Calculated properties

Within r2SCAN+rVV10, NaInSnP2 (sodium indium tin phosphide) (No. 160) is found to have a net spin moment of 0.00 μ_B/atom.

Co2Ti10N5I3 (No. 115) was studied in PBEsol (remark: the magnetic order is undecided), where its net spin moment equals 0.10 μ_B/atom.

Si2ON2 (No. 60) was studied in r²SCAN, where its net spin moment equals 0.00 μ_B/atom.

Within HSE06, LaSc3Te6 (lanthanum scandium telluride) (No. 36) is found to have a net spin moment of 0.00 μ_B/atom.

Sr2ZrNbO6 (strontium zirconium niobium oxide) (No. 14) was studied in r²SCAN (remark: the magnetic order is undecided), where its net spin moment equals 0.00 μ_B/atom.

K2Cd2W2Te4Br3Cl3 (No. 2) was studied in r2SCAN+rVV10, where its net spin moment equals 0.00 μ_B/atom.

NiAs-type VTe (P63/mmc) was studied in r2SCANh, where its net spin moment equals 0.00 μ_B/atom.

Within r²SCAN, Zn11SiSb9As (No. 1) is found to have a net spin moment of 0.00 μ_B/atom.

Within HSEsol, Zr2FeNiSb2 (zirconium iron nickel antimonide) (No. 122) is found to have a net spin moment of 0.00 μ_B/atom.

LuPtH (lutetium platinum hydride) (No. 194) was studied in r2SCAN+rVV10, where its net spin moment equals 0.00 μ_B/atom.

Sr4Hf3Si(BO3)8 (No. 148) was studied in r²SCAN, where its net spin moment equals 0.00 μ_B/atom.

Within r2SCAN+U, RhVO4 (P21212) is found to have a net spin moment of 0.00 μ_B/atom.

Within r²SCAN, ScCu2Si2 (scandium copper silicide) (No. 139) is found to have a net spin moment of 0.00 μ_B/atom.

MgGa2SiN4 (No. 121) was studied in r²SCAN, where its net spin moment equals 0.00 μ_B/atom.

Within r2SCAN+rVV10, defect chalcopyrite HgIn2Te4 (I-4) is found to have a net spin moment of 0.00 μ_B/atom.

Within HSE06, Sr2Pb (Pnma) is found to have a net spin moment of 0.00 μ_B/atom.

AlAsO4 (No. 82) was studied in r²SCAN, where its net spin moment equals 0.00 μ_B/atom.

the Li-Rh compound Li2Rh (No. 194) was studied in r²SCAN (remark: the magnetic order is undecided), where its net spin moment equals 0.00 μ_B/atom.

ordered Mg0.75Cd0.25Te2 (No. 148) was studied in HSEsol, where its net spin moment equals 0.00 μ_B/atom.

Within r²SCAN, perovskite LiNiH3 is found to have a net spin moment of 0.00 μ_B/atom.

the Mn-Ni-Al compound MnNiAl2 (No. 123) was studied in r²SCAN, where its net spin moment equals 0.00 μ_B/atom. Experiment gives Ni0.5Mn0.5Al (alloy, Pm-3m) a saturation moment per atom of 0.385 μB (4 K, vibrating sample magnetometry).

Mg4Al3O (R-3m) was studied in r²SCAN, where its net spin moment equals 0.00 μ_B/atom.

Within r2SCAN+U, Ni3Pt3Rh4Ir2O18 (No. 143) (remark: the magnetic order is undecided) is found to have a net spin moment of 0.20 μ_B/atom.

Ca4Pb3Ti3Ta5O24F3 (No. 1) was studied in r²SCAN, where its net spin moment equals 0.00 μ_B/atom.